First-principles data

We ran DFT-HSE06 on PtAl (Pmmn, orthorhombic) (remark: without LO-TO splitting) and found that its top zone-centre optical mode is 337 cm⁻¹.

When Z phase (TaCrN) (+1.5% biaxial strain in the (001) plane) is calculated with DFT-PBEsol (remark: without LO-TO splitting), the top zone-centre optical mode is 599 cm⁻¹.

We ran MACE-MPA-0 (machine-learned potential) on SbGa3NAs3 (Pm, monoclinic) (remark: doubtful: it relaxed to a cell whose proportions differ from the given one's by over 8%; without LO-TO splitting) and found that its top zone-centre optical mode is 415 cm⁻¹.

We ran rVV10 on Pt5S3Se5Te2 (P3m1, trigonal) (at 6 GPa) (remark: without LO-TO splitting) and found that its top zone-centre optical mode is 297 cm⁻¹.

We ran r2SCAN+D4 on SrCu2O2 (I41/amd) (-0.8% uniaxial strain along [110]) (remark: without LO-TO splitting) and found that its top zone-centre optical mode is 614 cm⁻¹.

We ran PET-OMat-S (machine-learned potential) on Sr2PdAl (R3m, rhombohedral) (remark: without LO-TO splitting) and found that its top zone-centre optical mode is 269 cm⁻¹.

We ran DFT-PBEsol on Mn4C5 (I4/m) (remark: without LO-TO splitting) and found that its top zone-centre optical mode is 690 cm⁻¹.

When InGa3As4 (Pmm2, orthorhombic) (+0.5% biaxial strain in the (010) plane) is calculated with PET-OMAD-S (machine-learned potential) (remark: without LO-TO splitting), the top zone-centre optical mode is 253 cm⁻¹.

When RhSn2 (Fm-3m, cubic) (-2% biaxial strain in the (001) plane) is calculated with N12 (remark: without LO-TO splitting), the top zone-centre optical mode is 174 cm⁻¹.

We ran GFN1-xTB (tight binding) on NiSi2 (nickel disilicide) (Fm-3m, cubic) (+3% uniaxial strain along [110], other dimensions held) (remark: without LO-TO splitting) and found that its top zone-centre optical mode is 181 cm⁻¹.

We ran DFT-r2SCAN on Pb6SSe3Te2 (C2/m, monoclinic) (remark: without LO-TO splitting) and found that its top zone-centre optical mode is 161 cm⁻¹.

When NbIr2Al (Fm-3m, cubic) is calculated with DFT-PBEsol (remark: without LO-TO splitting), the top zone-centre optical mode is 274 cm⁻¹.

We ran DFT-HSE06 on NaPt2S3 (R-3m, rhombohedral) (on the lattice of NaPt2Se3) (remark: without LO-TO splitting) and found that its top zone-centre optical mode is 359 cm⁻¹.

We ran DFT-r2SCAN on lautite (CuAsS) (Pnma) (remark: without LO-TO splitting) and found that its top zone-centre optical mode is 371 cm⁻¹.

When BaSrCa2Ge2 (Pmn21, orthorhombic) is calculated with SevenNet-l3i5+D3(BJ) (machine-learned potential) (remark: without LO-TO splitting), the top zone-centre optical mode is 179 cm⁻¹.

When Sr2Mn2OTe2F2 (I4/mmm) is calculated with SevenNet-l3i5 (machine-learned potential) (remark: without LO-TO splitting), the top zone-centre optical mode is 453 cm⁻¹.

When Ba2Rh (P-3m1, trigonal) is calculated with SOGGA (remark: without LO-TO splitting), the top zone-centre optical mode is 108 cm⁻¹.

We ran optPBE-vdW on PSF3 (thiophosphoryl fluoride) (Pmn21, orthorhombic) (remark: without LO-TO splitting) and found that its top zone-centre optical mode is 891 cm⁻¹.

We ran PET-OMat-S (machine-learned potential) on Cs2TlInI4 (P2/m, monoclinic) (remark: without LO-TO splitting) and found that its top zone-centre optical mode is 65 cm⁻¹.

We ran SevenNet-0 (machine-learned potential) on Pt3In2Te2 (R-3m, rhombohedral) (remark: without LO-TO splitting) and found that its top zone-centre optical mode is 186 cm⁻¹.

When K2HfF4BrCl (Cm, monoclinic) (at 3 GPa) is calculated with DFT-r2SCAN (remark: without LO-TO splitting), the top zone-centre optical mode is 586 cm⁻¹.

We ran DFT-r2SCAN on Zr2AlN (R-3m, rhombohedral) (on the lattice of Zr2InN) (remark: without LO-TO splitting) and found that its top zone-centre optical mode is 477 cm⁻¹.

When HfSeH2 (R3m, rhombohedral) is calculated with DFT (LDA) (remark: without LO-TO splitting), the top zone-centre optical mode is 1427 cm⁻¹.

We ran DFT-r2SCAN on MgYAuGa (F-43m, cubic) (+2% uniaxial strain along [110]) (remark: without LO-TO splitting) and found that its top zone-centre optical mode is 216 cm⁻¹.

When calcium carbide-III is calculated with vdW-DF3-opt1 (remark: without LO-TO splitting), the top zone-centre optical mode is 1895 cm⁻¹. Measurements on CaC2 (I4/mmm) find a highest zone-centre phonon of 1860 cm⁻¹ (powder).

When MoZn2Al (P4/mmm, tetragonal) (+1.5% shear strain between [100] and [001]) is calculated with DFT-PBEsol (remark: without LO-TO splitting), the top zone-centre optical mode is 340 cm⁻¹.

We ran DFT-PBEsol on Ba2ZnAl (R3m, rhombohedral) (remark: without LO-TO splitting) and found that its top zone-centre optical mode is 242 cm⁻¹.

We ran DFT-PBEsol on InGaAl2Sb4 (P3m1, trigonal) (remark: without LO-TO splitting) and found that its top zone-centre optical mode is 316 cm⁻¹.

When Sc2InY3N6 (P-3m1, trigonal) is calculated with PET-OMAD-S+D3(BJ) (machine-learned potential) (remark: without LO-TO splitting), the top zone-centre optical mode is 614 cm⁻¹.

We ran PET-OMat-S (machine-learned potential) on Cu2ZnSnS4 (I-42m) (+2.25% uniaxial strain along [100], other dimensions held) (remark: without LO-TO splitting) and found that its top zone-centre optical mode is 316 cm⁻¹. Experimentally, unstrained Cu2ZnSnS4 (I-4) has a highest zone-centre phonon of 352 cm⁻¹ (single crystal, polarised Raman scattering).

When Sr4SiGeO8 (F222, orthorhombic) (+2.25% shear strain between [100] and [001]) is calculated with rigid-ion Morse (force field) (remark: without LO-TO splitting), the top zone-centre optical mode is 880 cm⁻¹.

We ran SevenNet-0 (machine-learned potential) on Na2SiTeO6 (R3) (remark: without LO-TO splitting) and found that its top zone-centre optical mode is 700 cm⁻¹.